Simulation summary

G0W0 from r2SCAN predicts that Ca3Pb2Bi2O12 (R-3) has a calculated G0W0 band gap of 2.93 eV.

G0W0 from r2SCAN gives germanium monosulfide (P2_1/c) a calculated G0W0 band gap of 1.85 eV. Experiment gives GeS (orthorhombic layered, Pnma) a band gap of 1.69 eV (80 K, optical absorption).

G0W0 from r2SCAN gives TlYO2(NO3)2 (P2/c) a calculated G0W0 band gap of 3.26 eV.

G0W0 from r2SCAN predicts that Pb3Mg4TiO12 (R3) has a calculated G0W0 band gap of 3.24 eV.

G0W0 from r2SCAN predicts that alpha-GeSe (Pnma) has a calculated G0W0 band gap of 1.56 eV. Experiment gives it a band gap of 1.16 eV (orthorhombic).

G0W0 from r2SCAN gives TlBiCl6 (C2/m) a calculated G0W0 band gap of 3.11 eV.

G0W0 from r2SCAN gives LiInGeO4 (Pnma) a calculated G0W0 band gap of 5.12 eV.

G0W0 from r2SCAN predicts that TiCl2F2 (I4/mmm) has a calculated G0W0 band gap of 3.75 eV.

G0W0 from r2SCAN predicts that PbZrSi2O8 (Pmma) has a calculated G0W0 band gap of 3.47 eV.

G0W0 from r2SCAN predicts that ZnInAlSe4 (I-4) has a calculated G0W0 band gap of 2.98 eV.

G0W0 from r2SCAN predicts that Nb2O4BrCl (P-1) has a calculated G0W0 band gap of 3.40 eV.

G0W0 from r2SCAN predicts that tungsten sulfoselenide (P-3m1) has a calculated G0W0 band gap of 1.40 eV. In experiments on WSeS (P3m1), the optical gap is 1.9 eV (film, 1 layer, 0 K, photoluminescence).